Computed values

Q: What does DFT-PBEsol give for the (110) face of MnPtAs [F-43m, #216] (10.5 Å thick)?
A: The average distance from each atom to its closest neighbor is 2.522 Å, the film thickness measured between the outermost atomic centers is 8.554 Å and the closest atom–atom distance is 2.471 Å.

Task: estimate the MEAM (force field) result for L11 CoPt [R-3m].
Answer: atomic volume 13.6 Å³/atom
Measurements on CoPt (P4/mmm) find a volume of 13.34 Å³/atom (diffraction).

Task: estimate the DFT-PBEsol result for a (001) slab of ZrSiO4 (zirconium orthosilicate) (~13 Å thick).
Answer: electron affinity (EA) 3.32 eV

Q: What does DFT-PBE give for AlGaH6 [Imma] (remark: doubtful)?
A: The atomic volume is 12.2 Å³/atom.

Q: What does PBE+D3(BJ) give for a sheet of 3R-WS2 [R3m] (1 layer)?
A: The VBM depth below vacuum is 5.65 eV.
In experiments on WS2 (R3m), the ionisation energy is 5.74 eV (film, 1 layer).

Task: estimate the MACE-MPA-0 (machine-learned potential) result for GaAl4P4As [Cm, #8].
Answer: lowest ω_opt(Γ) (< 0 if imaginary) 88.85 cm-1

Q: What does DFT-PBE give for the (001) face of Cu (copper) (10.9 Å thick)?
A: The average distance from each atom to its closest neighbor is 2.543 Å, the film thickness measured between the outermost atomic centers is 9.002 Å and the closest atom–atom distance is 2.531 Å.

Task: estimate the DFT-PBEsol result for Sr2Ca2SiGe [Pmn2_1, #31].
Answer: unit-cell edge length a 4.901 Å, b lattice parameter 8.007 Å, unit-cell parameter c 9.045 Å, theoretical density 3.332 g/cm^3, average distance from each atom to its closest neighbor 3.094 Å and closest atom–atom distance 3.015 Å

Q: What does DFT-PBEsol give for Cl(S) in a sheet of TaSSe (substituted fraction x = 1/12)?
A: The energy of substitution is -0.43 eV.

Task: estimate the DFT (LDA) result for Zr5Ge3 [P6_3/mcm, #193].
Answer: near-Fermi-level density of states (DOS, window half-width ≈ 0.4 eV) 0.511 states/eV per atom

Task: estimate the rev-vdW-DF2 result for Zn(Sb) (site 2 of 2) in hexagonal GST-147 (substituted fraction x = 1/12).
Answer: unit-cell edge length a 4.275 Å, unit-cell parameter c 23.75 Å, ⟨d⟩ from the doped site to its 6 NNs 3.138 Å and change in cell volume per atom -0.967 %

Q: What does DFT-PBEsol give for ThMnSe3 [Cmcm, #63] (remark: not the ground state)?
A: The near-Fermi-level density of states (DOS, window half-width ≈ 0.4 eV) is 0.246 states/eV per atom, the near-EF spin polarization is 31.86 % and the maximum site-projected spin moment is 4.013 μB.

Q: What does PET-OMat-S (machine-learned potential) give for Ag(Ni) in YNi2 [Fd-3m, #227] (substituted fraction x = 1/16)?
A: The energy of substitution is 0.73 eV.

Task: estimate the DFT-PBE result for NbVN2 [Pmma, #51].
Answer: near-Fermi-level density of states (DOS, window half-width ≈ 0.4 eV) 0.360 states/eV per atom

Q: What does DFT (LDA) give for a two-dimensional structure of Janus PtSSe [P3m1, #156] (thickness of 3 layers) (remark: doubtful)?
A: The WF is 4.42 eV.

Task: estimate the LAK result for Cd6S4TeSe [Cm, #8] (remark: doubtful: it includes the strain energy of another functional's geometry).
Answer: formation enthalpy -0.67 eV/atom

Task: estimate the PBE+D3(BJ) result for TiZrS4 [P3m1].
Answer: unit-cell edge length a 3.515 Å and unit-cell parameter c 11.43 Å

Q: What does PET-OMAD-S (machine-learned potential) give for As(Ge) (next to 3 Ge and 1 Si) in Ge5SiC2 [P3m1, #156] (substituted fraction x = 1/20)?
A: The energy of substitution is 0.10 eV.

Q: What does PW91 give for Mn(Cd) in wurtzite cadmium telluride [P6_3mc, #186] (12.5% Mn doping, +1.6% biaxial strain in the (0001) plane)?
A: The calculated max. energy gap near EF is 0.753 eV and the calculated ε(lowest unoccupied) − ε(highest occupied) is 0.753 eV.
As measured, CdTe (P63mc) has a band gap of 1.47 eV (film, UV-Vis absorption).

Q: What does vdW-DF-C09 give for the (110) face of rock-salt tantalum monocarbide (6.3 Å thick)?
A: The WF is 4.08 eV.
In experiments on TaC (Fm-3m), the work function is 3.93 eV (298 K).

Task: estimate the DFT-PBEsol result for neutral V(Te) in Hg2SeTe [R3m, #160] (28-atom host supercell).
Answer: mean outward displacement of first-shell atoms from the defect site -0.437 Å and maximum atomic displacement in the host lattice 0.857 Å

Q: What does PET-OMat-S (machine-learned potential) give for the (110) face of B2 MgDy (5.3 Å thick)?
A: The γ_surf is 0.86 J/m².

Q: What does DFT (LDA) give for InAlS3 [Cc, #9]?
A: The calculated bandgap energy is 1.43 eV.

Q: What does r2SCAN+D3(BJ) give for As substituting for S (next to 3 Mo) in TiMoS2Se2 [P3m1] (12.5% As)?
A: The near-Fermi-level density of states (DOS, window half-width ≈ 0.4 eV) is 0.371 states/eV per atom.

Q: What does DFT-PBE give for the (11-20) surface of In3As2Sb [P3m1] (8.8 Å film)?
A: The calculated bandgap energy is 0.79 eV.

Q: What does DFT-PBE give for the (101) face of TiMo5 [P4/mmm, #123] (6.0 Å thick)?
A: The γ_surf is 3.08 J/m².

Task: estimate the DFT-PBE result for the (110) face of PtNiSi [F-43m, #216] (5.9 Å thick) (remark: doubtful).
Answer: near-Fermi-level density of states (DOS, window half-width ≈ 0.2 eV) 0.273 states/eV per atom

Task: estimate the DFT-PBE result for a neutral In vacancy (11-fold site) in Ni2In3 [P-3m1] (30-atom cell, Ni-rich) (remark: doubtful: it includes the strain energy of another functional's geometry).
Answer: E_form 0.82 eV

Task: estimate the DFT-PBE result for the (010) face of Pd2Pt4Ge3 [Amm2, #38] (11.5 Å thick).
Answer: calculated bandgap energy 0.00 eV

Task: estimate the DFT-PBE result for the (110) face of FeCoB [Fmmm, #69] (5.3 Å thick).
Answer: net magnetic moment μ 1.04 μB per atom

Q: What does DFT-PBE give for the (11-20) surface of CoNiSi4 [R-3m] (3.8 Å film)?
A: The γ_surf is 1.45 J/m².

Q: What does DFT-PBE give for CoAg [R-3m]?
A: The near-Fermi-level density of states (DOS, window half-width ≈ 0.2 eV) is 1.004 states/eV per atom, the average band velocity magnitude at EF is 3.517 10⁵ m/s, the near-EF spin polarization is -70.59 % and the maximum site-projected spin moment is 1.835 μB.